First-principles data

Formula	Space group	Case	Theory	Result	measured
YZrAl3C4	No. 186	-	r2SCAN	calculated band gap E_g 0.0 eV	-
Cs2NaVS4	No. 70	-	r2SCAN+rVV10	calculated band gap E_g 1.9 eV	-
Fe2F5	No. 10	-	r2SCAN	calculated band gap E_g 0.0 eV	-
LiHgAlCl4	I-4	-	HSEsol	calculated band gap E_g 4.8 eV	-
TaVW2	No. 216	-	r2SCAN	V/N 16 Å3/atom	-
Cs2AgCl4	No. 64	-	HSEsol	calculated band gap E_g 1.3 eV	-
SrCoGe2O6	No. 146	-	r2SCAN+U	ρ 5.74 g cm⁻³	-
FeGaIrO6	No. 65	-	r2SCAN+U	maximum on-site magnetic moment 3.86 μB; spin polarization ratio at the Fermi energy (absolute value) 76 %; lowest energy among non-FM spin configurations, referenced to FM 18 meV per magnetic atom	-
Cs2Pa(O2)F5	C2/c	-	r2SCAN+rVV10	ΔE_f -3.2 eV/atom	-
MgBeH4	No. 82	-	r2SCAN	ρ 0.93 g cm⁻³; E_hull (compound itself excluded from the hull) 35 meV/atom; E_coh 2.62 eV/atom	-
LaRhIn2	No. 63	-	PBE	ΔE_f -0.7 eV/atom	-
NiMnSe2	No. 51	transition: Néel	PBE+U linear response	Weiss temperature from linear-response exchange parameters -530 K; magnon bandwidth from linear-response theory 197 meV; magnon velocity v_m calculated by the linear-response method 34.8 km/s	-
LaNi5Ge3	Cmcm	-	r2SCAN	total magnetic moment per atom 0.0 μB/atom	-
K2WBr6	No. 14	-	r2SCAN+U	ρ 4.16 g cm⁻³; E_hull (compound itself excluded from the hull) -69 meV/atom	-
Ga2CrMoO6	No. 146	-	r2SCAN	ρ 6.24 g cm⁻³; E_hull (compound itself excluded from the hull) 93 meV/atom; E_coh 5.22 eV/atom	-
Hf4Cr3Re5	No. 194	-	the learned potential PET-OMATPES, at its own relaxed structure and not DFT's	MLIP-relaxed volume 16.29 Å3/atom; MLIP formation energy (MLIP-relaxed structures) -0.353 eV/atom; ML-potential decomposition energy (negative if stable, all structures relaxed with the same potential) 34 meV/atom	-
FeCoAl	No. 164	-	r2SCAN	maximum on-site magnetic moment 2.86 μB; net magnetization 0.99 T	-
NaAgHgO2	No. 9	-	HSE06	calculated band gap E_g 1.4 eV	-
ErRh2Si	No. 62	-	PBE	V/N 17 Å3/atom	-
Rb3Mo2Br9	No. 160	-	r2SCAN+U+rVV10	calculated band gap E_g 3.0 eV	-
BaIn2O2S2	No. 164	-	r2SCAN	V/N 26 Å3/atom	-
beta-Fe2O(PO4)	No. 141	-	r2SCAN+rVV10	V/N 11 Å3/atom	volume 11.13 Å³/atom (17 K, diffraction)
LiMgCu2P2	No. 164	-	PBE	total magnetic moment per atom 0.0 μB/atom	-
2H-AuAlO2	No. 194	-	r2SCAN+rVV10	total magnetic moment per atom 0.0 μB/atom	-